Calculated properties

cubic GaN by TASK → computed minimum direct energy gap 2.658 eV [measured: band gap 3.27 eV (sphalerite)]
Fe (Im-3m), +0.8% isotropic strain within the (001) plane by DFT-LDA → total magnetic moment per atom 2.0 μB per atom [measured: unstrained Fe (Im-3m): saturation moment per atom 2.22 μB (magnetization)]
fcc Co by r²SCAN → total magnetic moment per atom 1.8 μB per atom [measured: saturation moment per atom 1.7 μB (close-packed cubic)]
W₂Re₂SSe₇ (Pm) by rVV10 → electronic DOS in a window of about ±0.4 eV centered on the Fermi energy 0.391 states/eV per atom
PbCdBr₄, atomically thin sheet by GLLB-SC → electron effective mass 0.63 m_0
BC8 Si, -1.5% isotropic strain within the (001) plane by EDIP (force field) (remark: without LO-TO splitting) → highest-frequency Γ mode without LO–TO splitting 558 cm^-1 [measured: unstrained Si (diamond cubic, Fd-3m): highest zone-centre phonon 520 cm⁻¹ (single crystal, micro-Raman)]
Na₂Li₂OI₂ (I4/mmm) by GGA-PBEsol (remark: doubtful) → reciprocal of the direction-averaged inverse hole effective mass 0.940 m_0
HfSnO₄ (Cmmm), -0.8% isotropic strain within the (100) plane by GGA-PBE → strain energy 2.784 meV/atom, mean in-plane stress σ∥ (positive = tensile) -4.157 GPa